* Cr4MnAl2 (I4/mmm): r²SCAN bulk elastic modulus 107 GPa
* NbAs (I41md): r²SCAN bulk elastic modulus 172 GPa [experimental value: bulk modulus = 180 GPa (tetragonal, high-pressure XRD)]